With GW (G0W0@PBE), we obtain for rocksalt AgI a calculated band-gap energy of 1.12 eV. Experiment gives AgI (wurtzite, P63mc) a band gap of 2.8 eV (300 K).

With rVV10, we obtain for 2H-WS2 a calculated band-gap energy of 0.95 eV. When it is measured, the band gap is 1.4 eV (bulk, indirect).

Calculations on monoclinic Y2GeSiO7 (space group Cm) ((001) plane strained biaxially by -1%) with DFT-PBEsol yield a calculated band-gap energy of 4.52 eV.

Calculations on cubic K2TaCl6 (space group Fm-3m) (at a pressure of 2 GPa) with DFT-PBE yield a calculated band-gap energy of 0.00 eV.

Calculations on trigonal AgCuCl2 (space group P3m1) ((0001) plane strained biaxially by +2.4%) with PBE0 yield a calculated band-gap energy of 2.80 eV.

Calculations on a 2D slab of WMoS4 (biaxial in-plane strain ε = -1%) with DFT (r2SCAN) yield a calculated band-gap energy of 1.94 eV.

Calculations on 51R-SiC ((0001) plane strained biaxially by +2%) with DFT-PBEsol yield a calculated band-gap energy of 1.76 eV. In experiments on unstrained SiC (6H, P63mc), the band gap is 3.0 eV (indirect).

Calculations on dolomite-type BaB2TiO6 (+3% uniaxial deformation along [0001], cell otherwise fixed) with r²SCAN0 yield a calculated band-gap energy of 5.38 eV.

Calculations on tetragonal Sr2ZrSnO6 (space group P4/mmm) with hybrid DFT (HSE06) yield a calculated band-gap energy of 3.96 eV.

With GW (G0W0@PBE), we obtain for trigonal InGa3Se3S (space group P3m1) (+1.5% uniaxial deformation along [0001]) a calculated band-gap energy of 1.79 eV.

With DFT-PBEsol, we obtain for orthorhombic TiTaNbAl9 (space group Fmm2) a calculated band-gap energy of 0.00 eV.

Calculations on monoclinic VWSi4 (space group C2/m) with LAK yield a calculated band-gap energy of 0.00 eV.

Calculations on orthorhombic Ta2WMoS8 (space group Pmm2) ((010) plane strained biaxially by -2%) with PBE+D3(BJ) yield a calculated band-gap energy of 0.00 eV.

With WC, we obtain for orthorhombic Pt3Zn3Bi2 (space group Pmm2) a calculated band-gap energy of 0.00 eV.

With DFT (r2SCAN), we obtain for monoclinic Pb8S7Se (space group P2/m) ((001) plane strained biaxially by -0.75%) a calculated band-gap energy of 0.56 eV.

With WC, we obtain for perovskite CdHfO3 a calculated band-gap energy of 2.45 eV.

Calculations on hexagonal WMo3Se8 (space group P-6m2) with PBE0@PBE yield a calculated band-gap energy of 1.95 eV.

Calculations on PtNi5 (space group Cmmm) (+2% uniaxial strain along [001]) with WC yield a calculated band-gap energy of 0.00 eV.

Calculations on monoclinic MgSnZn2O4 (space group C2/m) (at a pressure of 4 GPa) with DFT-PBE yield a calculated band-gap energy of 0.99 eV.

With hybrid DFT (HSE06), we obtain for trigonal GaInN2 (space group P3m1) a calculated band-gap energy of 1.26 eV. As measured, In0.5Ga0.5N (alloy, wurtzite, P63mc) has a band gap of 1.75 eV (film, 295 K, optical absorption).

With DFT-PBEsol, we obtain for Zn2SSe (space group P3m1) (+4.5% biaxial strain in the (0001) plane) a calculated band-gap energy of 1.23 eV.

Calculations on hexagonal Zn4InGaO7 (space group P6_3/mmc) with DFT-PBEsol yield a calculated band-gap energy of 1.01 eV. Measurements on Zn4InGaO7 (amorphous) find an optical gap of 2.85 eV (298 K, nominal target composition, film Zn content differs, Tauc plot).

Calculations on rhombohedral CaHgF3 (space group R3c) with BLYP yield a calculated band-gap energy of 0.00 eV.

Calculations on hexagonal AlB5N6 (space group P-6m2) with DFT (LDA) yield a calculated band-gap energy of 2.44 eV.